| formula | symmetry | method | remark | energy of formation [eV/atom] | experiment |
|---|---|---|---|---|---|
| Cr₂SnC | R3m | MACE-MPA-0 (machine-learned potential) | - | 0.1 | - |
| Cs₃SO₄Br | P4̄3m | SevenNet-l3i5 (machine-learned potential) | - | -1.7 | - |
| YRh₂GeP | I4mm | RPA@r2SCAN | - | -1.0 | - |
| Cu₃InO₆ | Cmmm | hybrid DFT (HSE06) | doubtful: it includes the strain energy of another functional's geometry | -0.6 | - |
| CoNi₆Sb | P4/mmm | GAM | doubtful: it includes the strain energy of another functional's geometry | -0.1 | - |
| LiTlBr2Cl2 | Cm | r2SCAN+D3(BJ) | - | -1.2 | - |
| Mg2Ni2Al | Immm | BEEF-vdW | - | -0.3 | - |
| Cs₄RbKP₂ | P6̄m2 | hybrid DFT (HSE06) | - | -0.2 | - |
| SrPbIn₂Al₂Te₈ | P422 | OFR2 | - | -0.7 | - |
| WO₂ | I4₁/amd | DFT (LDA) | - | -2.3 | WO2 (P21/c): formation enthalpy -589.6 kJ/mol (298 K, Kubaschewski thermochemical tables) |
| YPd₂Ge₂ | I4/mmm | PET-MAD-S 1.6 (machine-learned potential) | - | -0.8 | - |
| NaTiPO₅ | C2/c | SevenNet-0+D3(BJ) (machine-learned potential) | - | -2.7 | - |
| Ni₂CuSn | F4̄3m | DFT (PBEsol) | - | -0.1 | - |
| Ru₇Rh₂Ni | P3m1 | DFT (PBEsol) | - | 0.0 | - |
| Nb₂MnRu₃ | P4/mmm | mBEEF | not the ground state; doubtful: it includes the strain energy of another functional's geometry | -0.3 | - |
| Cd₅S₄Te | I4̄ | DFT (PBEsol) | - | -0.6 | - |
| InB4NP4 | R3m | SCAN+rVV10 | doubtful: the cell isn't fully relaxed | -0.2 | - |
| RuIn₃ | P4₂/mnm | DFT (PBEsol) | - | -0.2 | - |
| CoPd₄Ni₂Cu | P4mm | MACE-MPA-0 (machine-learned potential) | - | 0.0 | - |
| Bi2AsTe | R-3m | hybrid DFT (HSE06) | - | 0.0 | - |
| CsRb₃Cd₄O₂S₄ | P1 | SevenNet-l3i5 (machine-learned potential) | - | -1.0 | - |
| LuAg₄ | I4/m | DFT (r2SCAN) | - | -0.2 | - |
| Ta₂W₂Ru | I4/mmm | r2SCAN+rVV10 | doubtful: it includes the strain energy of another functional's geometry | -0.2 | - |
| Ba4CuNiF12 | C2/m | DFT (PBEsol) | doubtful | -3.1 | - |